## Sr3AsN (No. 62)
r2SCAN+rVV10 results
average volume per atom: 26.0 Å3/atom

## Sb2O3 (Pccn), interstitial H
the study of a defect (r2SCAN, against HSE06's band edges) results
defect formation energy E_f (EF at midgap, most favorable chemical potentials): 0.78 eV

## AgBi2O6 (No. 14)
r²SCAN results
calculated density: 8.38 g/cm^3
cohesive energy (E_coh): 3.38 eV per atom
total DOS at the Fermi energy: 0.295 per eV per atom

## Li2W2O7 (No. 139)
HSE results
calculated bandgap energy: 2.42 eV
experiment: Li2W2O7 (P-1): optical gap 4.03 eV (powder, absorption onset in UV-Vis diffuse reflectance)

## Ag2SiSe3 (No. 2)
r2SCAN+rVV10 results
average volume per atom: 22.5 Å3/atom

## PbMg(BO3)2 (No. 148), start: r²SCAN
G0W0 from r2SCAN results
minimum direct gap from r²SCAN-based G₀W₀: 4.60 eV
ΔEg (direct minus fundamental, G0W0 from r²SCAN): 0.25 eV

## TbNiSi2 (Cmcm), (110) surface, no spin
r²SCAN results
E_surf: 1.57 J/m²

## Sc2AlSi2 (No. 127)
r²SCAN results
calculated density: 3.32 g/cm^3
energy above the convex hull of competing phases: -24 meV atom⁻¹
total DOS at the Fermi energy: 0.30 per eV per atom